Computed values

Heusler Co2FeGe
functional: vdW-DF-cx
volume: 11.4 Å³ per atom

orthorhombic BaTm2ZnO5 (Pnma)
functional: B3LYP
volume: 13.8 Å³ per atom
experiment: volume = 13.57 Å³/atom (diffraction)

GdVO4 (I41/amd)
functional: optB86b-vdW
volume: 13.8 Å³ per atom
experiment: volume = 13.86 Å³/atom (293 K, diffraction)

zircon-type scandium orthophosphate
functional: r2SCANh
volume: 10.4 Å³ per atom
experiment: volume = 10.43 Å³/atom (diffraction)

1T-TiTe2 (P-3m1)
functional: revPBE
remark: it relaxed far from the starting structure
volume: 41.7 Å³ per atom
experiment: volume = 26.76 Å³/atom (diffraction)

Zr2InC MAX phase
functional: r2SCAN+D4
volume: 18.3 Å³ per atom

cubic Cr3Ir (Pm-3n)
functional: DFT-PBEsol
volume: 12.1 Å³ per atom
experiment: volume = 12.85 Å³/atom (diffraction)

D03 trimanganese silicide
functional: r2SCAN+D4
volume: 11.1 Å³ per atom
experiment: volume = 11.71 Å³/atom (diffraction)

orthorhombic strontium tetraborate (Pmn2_1)
functional: HSE06+D3
volume: 8.2 Å³ per atom
experiment: volume = 8.42 Å³/atom (diffraction)

tetragonal K2Ce(PO4)2 (I4_1/amd)
functional: optB86b-vdW
volume: 16.1 Å³ per atom
experiment: volume = 15.86 Å³/atom (diffraction)

hexagonal ferric selenite (P6_3/m)
functional: BLYP
volume: 16.3 Å³ per atom
experiment: volume = 14.04 Å³/atom (293 K, diffraction)

tetragonal beryllium iodide (I4_1/acd)
functional: HSE06+D3
volume: 31.0 Å³ per atom
experiment: volume = 33.01 Å³/atom (diffraction)

C15 GdFe2
functional: vdW-DF3-opt2
volume: 15.6 Å³ per atom

monoclinic chlorate of potash
functional: r2SCAN+rVV10
volume: 16.3 Å³ per atom
experiment: volume = 17.05 Å³/atom (diffraction)

CsCl-type HfRu
functional: DFT-PBE
volume: 17.1 Å³ per atom
experiment: volume = 16.77 Å³/atom (diffraction)

tetragonal BaNd2CuO5 (P4/mbm)
functional: DFT-PBEsol
volume: 14.3 Å³ per atom
experiment: volume = 14.52 Å³/atom (diffraction)

C15 LaIr2
functional: HSEsol
volume: 18.4 Å³ per atom
experiment: volume = 18.92 Å³/atom (diffraction)

cubic Li2Pd3B (P4_332)
functional: r2SCAN+D4
volume: 12.8 Å³ per atom
experiment: volume = 12.83 Å³/atom (diffraction)

post-perovskite calcium iridate
functional: LAK
volume: 11.6 Å³ per atom
experiment: volume = 11.34 Å³/atom (diffraction)

layered perovskite strontium orthotitanate
functional: r2SCAN+D3
volume: 13.4 Å³ per atom
experiment: volume = 13.58 Å³/atom (diffraction)

orthorhombic rhodium germanide (Pnma)
functional: hybrid DFT (HSE06)
volume: 15.0 Å³ per atom
experiment: volume = 15.01 Å³/atom (diffraction)

cubic magnesium stannide
functional: DFT (r2SCAN)
volume: 25.8 Å³ per atom
experiment: volume = 25.73 Å³/atom (diffraction)

double perovskite Cs2TlAgBr6
functional: revTPSS
volume: 34.7 Å³ per atom

antifluorite magnesium germanide
functional: r2SCANh
volume: 21.4 Å³ per atom

zircon (ZrSiO4)
functional: r2SCAN0
volume: 10.8 Å³ per atom
experiment: volume = 10.94 Å³/atom (diffraction)

hexagonal Laves phase CaMg2
functional: revPBE
volume: 29.2 Å³ per atom
experiment: volume = 28.74 Å³/atom (293 K, diffraction)

cubic NaBa4Sb3O12 (Im-3m)
functional: DFT-PBEsol
volume: 14.2 Å³ per atom
experiment: volume = 14.18 Å³/atom (298 K, diffraction)

orthorhombic PrPt (Pnma)
functional: B3LYP
volume: 25.8 Å³ per atom

orthorhombic TlHgCl3 (Pnma)
functional: rev-vdW-DF2
volume: 27.8 Å³ per atom

KH (Fm-3m)
functional: r2SCAN+D4
volume: 22.3 Å³ per atom
experiment: volume = 23.15 Å³/atom (diffraction)

β-Ti3Au (Pm-3n)
functional: LAK
volume: 17.0 Å³ per atom
experiment: volume = 16.54 Å³/atom (diffraction)

Sc2Co (I4/mcm)
functional: PET-OMat (a learned potential that was trained on PBE), at its own relaxed structure and not DFT's
volume: 18.7 Å³ per atom
experiment: volume = 19.04 Å³/atom (diffraction)